Within GGA-PBEsol, Mn11FePt4Pd2Ni2 in I4mm (remark: doubtful: the cell and its end members may not have kept one structure) is found to have a formation energy referenced to the P4mm phases of Fe6Pt2PdNi and Mn6Pt2PdNi of -7.581 meV/atom.
Ni2HfGe2 in I4/mmm was studied in r²SCAN, where its mean density of states in a window of roughly ±0.2 eV centred on E_F equals 0.529 states/eV per atom.
Within HSE, Sb substituting for Sn (next to 12 Nb) in Ta2Nb10Sn3As in Pmmm (1 in 6) is found to have a substitutional energy of -0.68 eV.
Within r2SCAN+D3(BJ), Au_Rh in TaNbMoRh in F-43m (1 in 8) is found to have a mean density of states in a window of roughly ±0.4 eV centred on E_F of 0.833 states/eV per atom.
O_N (site 3 of 8) in Sc3InAl4N8 in Pm (12.5% O) was studied in HSE, where its computed largest gap near E_F equals 1.856 eV and its computed gap between the highest occupied and lowest unoccupied levels equals 0.000 eV.
Within GGA-PBEsol, Ba4Mo2SO7 in C2/m is found to have a longitudinal sound speed in the polycrystalline material of 5.249 km/s, a transverse acoustic velocity v_T in polycrystalline form of 2.715 km/s and a Debye temperature from elastic constants of 356.2 K.
A vanadium substitutional in Al in I4/mmm (1 in 36) was studied in LAK, where its mean density of states in a window of roughly ±0.4 eV centred on E_F equals 0.388 states/eV per atom.
Within GGA-PBEsol, CeAu4ZnGa in I-4m2 is found to have a spin polarization near the Fermi level of 41.09 %, a largest single-site spin moment (m_max) of 0.499 Bohr magnetons, a G_H of 31.57 GPa, a Young's modulus E in the Hill approximation of 87.29 GPa, a highest Γ-point phonon frequency of the simulation cell of 203.1 cm-1 and a Poisson's ratio (Voigt–Reuss–Hill average) of 0.383.
Experiment gives KLiTe (P4/nmm) a = 4.839 Å (Guinier X-ray powder diffraction). KLiTe in P4/nmm was studied in HSE, where its cell length a equals 4.826 Å, its lattice parameter c equals 7.721 Å, its calculated density equals 3.207 g cm⁻³, its average distance from each atom to its closest neighbor equals 3.081 Å and its mean interatomic distance between potassium and its 14 nearest neighbouring atoms equals 3.800 Å.
Within PET-OMat-S+D3(BJ) (machine-learned potential), ThP2S6 in P42/m is found to have a formation enthalpy of -0.95 eV/atom.
The (010) surface of MgCd2Hg2Te5 in Imm2 (9.2 Å film) was studied in PET-OMAD-S (machine-learned potential), where its surface energy γ equals 0.23 J/m².
the AlBiS2 (010) surface in P2/c (10.5 Å film) was studied in r²SCAN, where its computed E_gap equals 0.00 eV.
V2CuNi5 in Cmmm was studied in TM, where its mean density of states in a window of roughly ±0.4 eV centred on E_F equals 0.805 states/eV per atom.
Within GGA-PBEsol, GeSeO in P31 is found to have a formation energy referenced to the P3121 phases of GeO2 and GeSe2 of 72.56 meV/atom.
Ti3VGe4Si4 in C2 was studied in HSE, where its mean density of states in a window of roughly ±0.4 eV centred on E_F equals 0.245 states/eV per atom.
Within GGA-PBEsol, Mo_Sr in SrCu2O3 in Cmmm (1 in 6) is found to have a cell length a of 3.937 Å, a lattice parameter b of 11.29 Å, a lattice parameter c of 3.365 Å, an average distance from the impurity site to the 8 nearest atoms of 2.204 Å and a per-atom volume change ΔV/V_0 of -4.232 %.